Compound & Symmetry & Case & Method & Remark & Result & lab value \\
\hline
FeNi$_3$B$_2$ (iron nickel boride) & Fmm2, #42 & - & PBEsol & not the ground state & a 4.169 angstrom; cell length b 7.030 angstrom; c lattice constant 6.993 angstrom; crystal density 8.218 g/cm^3; average nearest-neighbor distance 2.107 angstrom; minimum first-shell coordination distance d$_{min}$ of B 2.084 angstrom & - \\
TiNiSi4 & Amm2 & at 4 GPa & PBE & - & a 3.590 angstrom; cell length b 3.524 angstrom; c lattice constant 12.42 angstrom; crystal density 4.628 g/cm^3; average nearest-neighbor distance 2.456 angstrom; minimum first-shell coordination distance d$_{min}$ of Ni 2.438 angstrom & - \\
corundum-type indium sesquioxide & - & (0001)-plane biaxial strain: -2% & PBEsol & - & a 5.397 angstrom; c lattice constant 14.85 angstrom; crystal density 7.387 g/cm^3; average nearest-neighbor distance 2.111 angstrom; minimum first-shell coordination distance d$_{min}$ of In 2.111 angstrom; first-shell In bond distance (max.) 2.240 angstrom & unstrained In2O3 (corundum type, R-3c): density 7.31 g/cm³ (calculated from cell); unstrained In2O3 (rhombohedral, R-3c): a = 5.478, c = 14.51 Å \\
ZrPtSi2 & Pmn21 & +1.5% biaxial strain in the (001) plane & PBEsol & - & a 4.125 angstrom; cell length b 5.837 angstrom; c lattice constant 5.227 angstrom; crystal density 9.037 g/cm^3; average nearest-neighbor distance 2.589 angstrom; minimum first-shell coordination distance d$_{min}$ of Zr 2.730 angstrom & - \\
Cu15Al4 & P4/mmm & - & r2SCAN & - & a 3.612 angstrom; c lattice constant 17.92 angstrom; crystal density 7.535 g/cm^3; average nearest-neighbor distance 2.517 angstrom; minimum first-shell coordination distance d$_{min}$ of Cu 2.414 angstrom; first-shell Cu bond distance (max.) 2.588 angstrom & - \\
CoPd & P3m1 & +1.5% uniaxial strain along [1-100] & PBEsol & - & a 2.672 angstrom; c lattice constant 16.73 angstrom; crystal density 10.73 g/cm^3; average nearest-neighbor distance 2.536 angstrom; minimum first-shell coordination distance d$_{min}$ of Pd 2.572 angstrom; first-shell Pd bond distance (max.) 2.816 angstrom & - \\
Sn4GeS5Se5 & P3m1 & -3% uniaxial strain along [11-20] & PBE+D3(BJ) & - & a 3.701 angstrom; c lattice constant 29.73 angstrom; crystal density 5.292 g/cm^3; average nearest-neighbor distance 2.595 angstrom; minimum first-shell coordination distance d$_{min}$ of Ge 2.472 angstrom; first-shell Ge bond distance (max.) 2.554 angstrom & - \\
SiO2 & P6222 & at 5 GPa & PBE & - & a 5.056 angstrom; c lattice constant 5.572 angstrom; crystal density 2.426 g/cm^3; average nearest-neighbor distance 1.619 angstrom; minimum first-shell coordination distance d$_{min}$ of O 1.619 angstrom; first-shell O bond distance (max.) 1.619 angstrom & SiO2 (β-quartz, P6222) at ambient pressure: a = 4.999, c = 5.459 Å, density 2533 kg/m³ (high-temperature phase) \\
CoNi$_3$Ge$_2$Si$_2$ & Pm, #6 & (001)-plane biaxial strain: +2.4% & PBEsol & - & a 5.414 angstrom; cell length b 3.338 angstrom; c lattice constant 5.595 angstrom; crystal density 7.167 g/cm^3; average nearest-neighbor distance 2.304 angstrom; minimum first-shell coordination distance d$_{min}$ of Ge 2.328 angstrom & - \\
CrNi3Tl2Se4 & P-4m2 & -1% uniaxial strain along [001] & PBE & - & a 3.930 angstrom; c lattice constant 13.96 angstrom; crystal density 7.336 g/cm^3; average nearest-neighbor distance 2.580 angstrom; minimum first-shell coordination distance d$_{min}$ of Cr 2.421 angstrom; first-shell Cr bond distance (max.) 2.779 angstrom & - \\
dichromium tritelluride & P$\bar{3}$1c, #163 & - & PBEsol & - & a 6.762 angstrom; c lattice constant 11.95 angstrom; crystal density 6.833 g/cm^3; average nearest-neighbor distance 2.683 angstrom; minimum first-shell coordination distance d$_{min}$ of Te 2.678 angstrom; first-shell Te bond distance (max.) 2.745 angstrom & a = 6.799, c = 12.107 Å (trigonal, 300 K, powder XRD), density 7 g/cm³ \\
ordered Cd$_{0.5}$Hg$_{0.5}$S$_{0.5}$Te$_{0.5}$ & P2, #3 & (100)-plane biaxial strain: -1.5% & PBE & - & a 7.901 angstrom; cell length b 4.278 angstrom; c lattice constant 9.876 angstrom; crystal density 7.057 g/cm^3; average nearest-neighbor distance 2.633 angstrom; minimum first-shell coordination distance d$_{min}$ of Cd 2.528 angstrom & - \\
SnNbMoSe$_6$ (tin niobium molybdenum selenide) & P3m1, #156 & - & rev-vdW-DF2 & - & a 3.574 angstrom; c lattice constant 18.37 angstrom; crystal density 6.384 g/cm^3; average nearest-neighbor distance 2.631 angstrom; minimum first-shell coordination distance d$_{min}$ of Sn 2.671 angstrom; first-shell Sn bond distance (max.) 2.674 angstrom & - \\
RbPbI2Br & P4/mmm & at 1 GPa & PBEsol & - & a 6.170 angstrom; c lattice constant 5.729 angstrom; crystal density 4.770 g/cm^3; average nearest-neighbor distance 3.222 angstrom; minimum first-shell coordination distance d$_{min}$ of Rb 4.210 angstrom; first-shell Rb bond distance (max.) 4.363 angstrom & - \\
ordered Ba$_{0.5}$Sr$_{0.5}$ZrS$_3$ & P$\bar{6}$m2, #187 & external pressure of 0.5 GPa & PBEsol & - & a 6.684 angstrom; c lattice constant 6.111 angstrom; crystal density 4.212 g/cm^3; average nearest-neighbor distance 2.694 angstrom; minimum first-shell coordination distance d$_{min}$ of S 2.532 angstrom; first-shell S bond distance (max.) 2.532 angstrom & - \\
Pt$_2$CuAl intermetallic & P4/mmm, #123 & - & LDA & - & a 3.910 angstrom; c lattice constant 3.469 angstrom; crystal density 15.05 g/cm^3; average nearest-neighbor distance 2.614 angstrom; minimum first-shell coordination distance d$_{min}$ of Al 2.614 angstrom; first-shell Al bond distance (max.) 2.765 angstrom & - \\
ordered Na$_{0.5}$Li$_{0.5}$O$_4$Cl & Amm2, #38 & (100)-plane biaxial strain: -1.2% & PBE & - & a 7.017 angstrom; cell length b 6.728 angstrom; c lattice constant 6.838 angstrom; crystal density 2.354 g/cm^3; average nearest-neighbor distance 1.594 angstrom; minimum first-shell coordination distance d$_{min}$ of Li 2.188 angstrom & - \\
LiGaAsCl & I2$_1$2$_1$2$_1$, #24 & (010)-plane biaxial strain: -1% & PBE & - & a 5.901 angstrom; cell length b 6.063 angstrom; c lattice constant 10.43 angstrom; crystal density 3.331 g/cm^3; average nearest-neighbor distance 2.420 angstrom; minimum first-shell coordination distance d$_{min}$ of Ga 2.390 angstrom & - \\
SnSiWO6 & R3 & +1.5% uniaxial strain along [0001] & PBE & - & a 5.462 angstrom; c lattice constant 14.05 angstrom; crystal density 5.854 g/cm^3; average nearest-neighbor distance 1.860 angstrom; minimum first-shell coordination distance d$_{min}$ of O 1.804 angstrom; first-shell O bond distance (max.) 1.871 angstrom & - \\
TaSiC2 & P3m1 & -4.5% uniaxial strain along [11-20] & LDA & - & a 3.171 angstrom; c lattice constant 16.56 angstrom; crystal density 8.291 g/cm^3; average nearest-neighbor distance 1.931 angstrom; minimum first-shell coordination distance d$_{min}$ of Ta 2.015 angstrom; first-shell Ta bond distance (max.) 2.142 angstrom & - \\
BaMnO3 & R3m & +1.5% biaxial strain in the (0001) plane & r2SCAN & - & a 5.751 angstrom; c lattice constant 20.78 angstrom; crystal density 6.034 g/cm^3; average nearest-neighbor distance 2.101 angstrom; minimum first-shell coordination distance d$_{min}$ of Ba 2.875 angstrom; first-shell Ba bond distance (max.) 2.964 angstrom & unstrained BaMnO3 (β, hexagonal, P63/mmc): density 6.07 g/cm³ (pycnometry) \\
Ba$_2$LaNbO$_6$ (barium lanthanum niobium oxide) & C2/m, #12 & (001)-plane biaxial strain: -2% & PBEsol & - & a 10.25 angstrom; cell length b 5.927 angstrom; c lattice constant 6.179 angstrom; crystal density 6.420 g/cm^3; average nearest-neighbor distance 2.171 angstrom; minimum first-shell coordination distance d$_{min}$ of O 1.988 angstrom & - \\
Cs$_2$TlNiF$_6$ (cesium thallium nickel fluoride) & Fm$\bar{3}$m, #225 & external pressure of 5 GPa & LDA & - & a 8.508 angstrom; crystal density 6.933 g/cm^3; average nearest-neighbor distance 2.157 angstrom; minimum first-shell coordination distance d$_{min}$ of Ni 1.881 angstrom; first-shell Ni bond distance (max.) 1.881 angstrom; (V − V$_0$)/V$_0$ -6.684 % & - \\
IrCuAl$_4$ intermetallic & P4/mmm, #123 & - & r2SCAN & - & a 4.299 angstrom; c lattice constant 5.406 angstrom; crystal density 6.044 g/cm^3; average nearest-neighbor distance 2.539 angstrom & - \\